Calculated properties

r²SCANh predicts that triclinic Zn8CrTi7N16 [P1] has a volume of 11.8 Å³/atom.

r2SCAN meta-GGA gives trigonal Ca7Pd8GeTe8O48 [P3] a volume of 12.9 Å³/atom.

r²SCAN+U predicts that triclinic Ca16Cr15MoO48 [P-1] has a volume of 10.6 Å³/atom.

r²SCANh predicts that Mg7Zn4SnO12 [P3m1] has a volume of 10.0 Å³/atom.

r2SCAN meta-GGA predicts that Y8Si11 [P-6m2] has a volume of 22.5 Å³/atom.

r²SCAN+rVV10 gives CuScSeS [P3m1] a volume of 19.5 Å³/atom.

r2SCAN meta-GGA predicts that TmZr2Pd9 [P4/mmm] has a volume of 16.2 Å³/atom.

r2SCAN meta-GGA gives tetragonal CrNb7Si8O32 [I-42m] a volume of 10.5 Å³/atom.

r2SCAN meta-GGA predicts that Ga-I has a volume of 19.2 Å³/atom. In the lab, Ga (Cmce) shows a volume of 19.47 Å³/atom (diffraction).

r2SCAN meta-GGA predicts that tetragonal Ir5Pt [P4/mmm] has a volume of 14.4 Å³/atom.

r2SCAN meta-GGA predicts that tetragonal DyNi2Si2 [I4/mmm] has a volume of 14.7 Å³/atom.

HSE06 hybrid DFT gives orthorhombic CaMg28FeCr2O32 [Fmmm] a volume of 9.6 Å³/atom.